Computed values

We ran r2SCAN meta-GGA on Pd9Ni2S (space group P4/mmm) and found that its average DOS within approximately ±0.4 eV of the Fermi level is 1.205 states/eV per atom, its DOS spin polarization near E_F is -43.15 % and its largest local spin magnetic moment μ_spin is 0.990 μB.
We ran DFT (PBEsol) on orthorhombic OsPbTi (space group Cmcm) and found that its volume per atom is 17.3 A^3/atom.
When 4H-zinc monosulfide (+5.4% shear strain between [0001] and [1-100]) is calculated with HSE06 hybrid DFT, the mean distance to the closest neighbouring atom is 2.340 Å, the shortest S nearest-neighbour distance is 2.337 Å and the d_max from S to its first coordination shell is 2.364 Å.
When cubic Ba2CoSe6Sr (space group Fm-3m) is calculated with BLYP, the computed bandgap is 0.00 eV.
When tetragonal Cd2O6Sn3Zn (space group P4mm) is calculated with r2SCAN+rVV10, the formation energy is -1.16 eV atom⁻¹.
We ran DFT (PBEsol) on monoclinic HfInN4Ti2 (space group P2/m) (+4.5% shear strain between [001] and [010]) and found that its average DOS within approximately ±0.2 eV of the Fermi level is 0.464 states/eV per atom, its strain-induced change in total energy is 9.864 meV per atom and its stress in shear is 6.522 GPa.
When β-beryllium monoxide (-0.5% biaxial strain in the (001) plane) is calculated with PBE0@PBE, the computed bandgap is 9.84 eV. Measurements on unstrained BeO (wurtzite, P63mc) find a band gap of 10.6 eV.
When wurtzite-derived beryllium silicon nitride (-1.5% biaxial strain in the (010) plane) is calculated with DFT (PBEsol), the volume per atom is 8.2 A^3/atom. As measured, unstrained BeSiN2 (Pna21) has a volume of 8.36 Å³/atom (diffraction).